First-principles data

## FeIrNi2 (space group Pmm2), +1% uniaxial strain along [010]
PBE results
DOS within ~0.2 eV of E$_{F}$: 1.193 states/eV per atom
spin polarisation near the Fermi level: -2.16 %
highest spin magnetic moment among all atomic sites: 2.862 μB
strain-induced change in total energy: 0.728 meV atom⁻¹
stress along the uniaxial loading direction (positive for tension): 1.882 GPa

## hexagonal Zr$_{3}$Pt (space group P6$_{3}$/mmc, No. 194)
LDA results
DOS within ~0.2 eV of E$_{F}$: 1.043 states/eV per atom

## orthorhombic SnPbGe$_{2}$ (space group Pmm2, No. 25)
r2SCAN results
remark: doubtful: it includes the strain energy of another functional's geometry
formation energy: 0.2 eV/atom

## trigonal HgTe (space group P3$_{2}$21, No. 154), biaxial ε$_{∥}$ = +1.5%, (0001) plane
GW (G0W0@PBE) results
calculated E$_{gap}$: 0.7 eV
measured: unstrained HgTe (F-43m): band gap 0.0 eV (300 K)

## monoclinic Zn$_{2}$GeSiN$_{4}$ (space group Pc, No. 7), biaxial ε$_{∥}$ = +0.75%, (001) plane
PBEsol results
average volume per atom: 11 Å³/atom

## trigonal VSnSe$_{4}$ (space group P3m1, No. 156), fixed VSnS$_{4}$ cell
PBE+D3(BJ) results
magnetic moment per atom: 0.2 μB per atom

## orthorhombic HLuO$_{2}$ (space group Pmn2$_{1}$, No. 31)
PET-OMAD-S (machine-learned potential) results
bulk modulus: 105 GPa

## C14 ZrMn$_{2}$
LDA results
calculated E$_{gap}$: 0.0 eV

## MgFeCr4O8 (space group Imm2)
PBE results
formation energy: -2.0 eV/atom

## tetragonal AuAlTe$_{2}$ (space group I4/mcm, No. 140)
PET-MAD-S 1.6 (machine-learned potential) results
formation energy: 0.0 eV/atom

## TaNbO5 (space group Pm)
r2SCAN results
remark: doubtful
hole eff. mass (directional harmonic avg.): 2.204 m_e

## orthorhombic V$_{2}$In$_{4}$O$_{9}$ (space group Pbam, No. 55)
PBE+U results
formation energy: -1.9 eV/atom

## SnGeSe2 (space group Pmc21)
rVV10 results
unit cell dimension a: 4.081 Å
unit cell dimension b: 4.577 Å
lattice constant c: 11.53 Å
ρ: 5.384 g/cc
average distance from each atom to its closest neighbor: 2.663 Å
smallest first-neighbour distance of selenium: 2.586 Å

## rhombohedral Zr$_{2}$Si$_{4}$C$_{5}$ (space group R$\bar{3}$m, No. 166)
rVV10 results
DOS within ~0.4 eV of E$_{F}$: 0.214 states/eV per atom

## Ba2ZrTiO6 (space group P4/mmm), +1.6% uniaxial strain along [110]
rigid-ion Morse (force field) results
strain-induced change in total energy: 2.649 meV atom⁻¹
stress along the uniaxial loading direction (positive for tension): 3.811 GPa

## MgFe2O4 (space group I41/amd)
PBEsol results
average volume per atom: 11 Å³/atom
measured: MgFe2O4 (P4122): volume 9.98 Å³/atom (diffraction)

## trigonal CoAuAl$_{3}$ (space group P3m1, No. 156), +2% strain along [0001], no Poisson relaxation
EAM (force field) results
strain-induced change in total energy: 2.714 meV atom⁻¹
stress along the uniaxial loading direction (positive for tension): 2.456 GPa

## tetragonal BaTiO3 (space group P4mm), at 2.5 GPa
rigid-ion Morse (force field) results
remark: doubtful
average volume per atom: 13 Å³/atom
measured: BaTiO3 (P4mm) at ambient pressure: volume 12.86 Å³/atom (diffraction)

## Ta (space group Im-3m), +1.6% uniaxial strain along [110]
PBE results
average volume per atom: 18 Å³/atom
measured: unstrained Ta (Im-3m): volume 18.06 Å³/atom (diffraction)

## CsCl-type RhIn
PBE results
DOS within ~0.2 eV of E$_{F}$: 0.582 states/eV per atom
mean carrier speed at the Fermi energy: 3.746 10⁵ m/s

## rhombohedral ZrTi$_{2}$MoN$_{4}$ (space group R3m, No. 160)
PBE results
DOS within ~0.2 eV of E$_{F}$: 0.466 states/eV per atom

## orthorhombic TaTi$_{3}$Si$_{4}$ (space group Pmmm, No. 47), +0.8% axial strain in the [100] direction
PBE results
DOS within ~0.2 eV of E$_{F}$: 0.585 states/eV per atom

## rhombohedral Al$_{3}$V$_{3}$As$_{8}$ (space group R3, No. 146)
PET-OMat-S (machine-learned potential) results
c$_{44}$: 13.96 GPa

## tetragonal NaCuO (space group I4/mmm, No. 139), biaxial ε$_{∥}$ = -2.4%, (001) plane
SevenNet-0 (machine-learned potential) results
average volume per atom: 15 Å³/atom
measured: unstrained NaCuO (I4/mmm): volume 15.27 Å³/atom (diffraction)